crystal, symmetry, system, method, result, observed
GaAlN2, R3m, -, PBE, computed maximum gap around the Fermi energy 2.523 eV; computed E_gap (HOMO-LUMO) 2.523 eV, -
α-trisilicon tetranitride, P31c, "neutral interstitial N (N(i)), 28-atom cell", PBEsol+D3, computed maximum gap around the Fermi energy 2.542 eV; computed E_gap (HOMO-LUMO) 0.449 eV, "undoped Si3N4 (P31c): optical gap = 5.6 eV (powder, diffuse reflectance edge)"
ordered Sc0.8In0.2N, R-3m, -, HSEsol, computed maximum gap around the Fermi energy 1.446 eV; computed E_gap (HOMO-LUMO) 1.446 eV, -
ordered Cd0.75Zn0.25S0.75Se0.25, P3m1, "neutral S monovacancy (V(S)) (site 2 of 3), 32-atom cell", PBEsol, computed maximum gap around the Fermi energy 1.413 eV; computed E_gap (HOMO-LUMO) 1.413 eV, -
InGa5P6, P3m1, -, HSE06@PBE, computed maximum gap around the Fermi energy 1.596 eV; computed E_gap (HOMO-LUMO) 1.596 eV, -
molybdenum(IV) telluride, -, "substitutional As impurity at the Te site (As(Te)) in a sheet, 7.14% As", HSE06, computed maximum gap around the Fermi energy 1.055 eV; computed E_gap (HOMO-LUMO) 0.000 eV; largest on-site spin moment 0.143 Bohr magnetons, -
wurtzite carborundum, -, "neutral Li interstitial (Li(i)), 36-atom cell", PBE, computed maximum gap around the Fermi energy 2.182 eV; computed E_gap (HOMO-LUMO) 0.000 eV, "undoped SiC (2H, P63mc): band gap = 3.3 eV (298 K, indirect, approximate)"
boron nitride, Cmc21, under +1% of biaxial strain in the (11-20) plane, PBE0@PBE, computed maximum gap around the Fermi energy 7.194 eV; computed E_gap (HOMO-LUMO) 7.194 eV, "unstrained BN (hexagonal, P63/mmc): band gap = 6.0 eV (direct)"
ordered Sc0.25In0.75N, Pm-3m, -, mBJ, computed maximum gap around the Fermi energy 1.344 eV; computed E_gap (HOMO-LUMO) 1.344 eV, -
alpha-magnesium sulphate, -, -, HSE06@PBE, computed maximum gap around the Fermi energy 7.904 eV; computed E_gap (HOMO-LUMO) 7.904 eV, -
ordered YSc0.5In0.5N2, Cm, "substitutional Ba impurity at the Y site (Ba(Y)) (site 2 of 2), 25% Ba", HSEsol, computed maximum gap around the Fermi energy 1.176 eV; computed E_gap (HOMO-LUMO) 0.494 eV; total spin magnetic moment of the cell 1 Bohr magnetons; largest on-site spin moment 0.435 Bohr magnetons, -
cadmium hafnate, Cm, "neutral H interstitial (H(i)), 30-atom cell", PBEsol, computed maximum gap around the Fermi energy 1.847 eV; computed E_gap (HOMO-LUMO) 0.000 eV, -
calcium diiodide, Pnnm, -, HSE06, computed maximum gap around the Fermi energy 4.662 eV; computed E_gap (HOMO-LUMO) 4.662 eV, CaI2 (P-3m1): band gap = 6.0 eV
Sn4S3Se5, P1, "Bi substituting for Sn (site 3 of 4), 1 in 8", LDA, computed maximum gap around the Fermi energy 0.256 eV; computed E_gap (HOMO-LUMO) 0.000 eV, -
theta-aluminium oxide, C2/m, "substitutional Ga impurity at the Al site (Ga(Al)) (6-fold site), 1 in 12", HSE06, computed maximum gap around the Fermi energy 6.193 eV; computed E_gap (HOMO-LUMO) 6.193 eV, "undoped Al2O3 (θ, C2/m): band gap = 7.4 eV"
SnSi5C6, P3m1, -, r2SCAN, computed maximum gap around the Fermi energy 1.088 eV; computed E_gap (HOMO-LUMO) 1.088 eV, -